First-principles data

With PET-OMat-S (machine-learned potential), we obtain for B20 CoGe in P213 a volume of 12 Å³ per atom.
Calculations on InAlN2 in Pm with DFT-LDA yield a volume of 13 Å³ per atom.
Calculations on Ca2F3Cl in R3m with DFT (PBE) yield a volume of 17 Å³ per atom.
Calculations on ordered Fe2Al0.5Ga0.5O4 in F-43m with DFT (PBEsol) yield a volume of 10 Å³ per atom.
With MACE-MPA-0+D3(BJ) (machine-learned potential), we obtain for Cu2WS2Se2 in Fmm2 a volume of 22 Å³ per atom.
Calculations on ordered Mg0.5Zn0.5I2 in P2/m with PET-MAD-S 1.6+D3(BJ) (machine-learned potential) yield a volume of 33 Å³ per atom.
With MACE-MPA-0 (machine-learned potential), we obtain for Ta2AsP in Imm2 a volume of 17 Å³ per atom.
Calculations on ScTaAl2 in Pmn21 with DFT (PBEsol) yield a volume of 18 Å³ per atom.
With SevenNet-l3i5 (machine-learned potential), we obtain for WTiO4 in Pmma (remark: doubtful: it relaxed to a cell whose proportions differ from the given one's by over 8%) a volume of 13 Å³ per atom.
Calculations on CsYHgSe3 in Cmcm with DFT (PBEsol) yield a volume of 31 Å³ per atom. Measurements on it find a volume of 30.65 Å³/atom (153 K, diffraction).
With DFT-LDA, we obtain for orthorhombic GeSe a volume of 22 Å³ per atom. Experimentally, GeSe (Pnma) has a volume of 22.57 Å³/atom (diffraction).
With SevenNet-l3i5 (machine-learned potential), we obtain for B1 RbCl a volume of 37 Å³ per atom. In experiments on it, the volume is 35.63 Å³/atom (diffraction).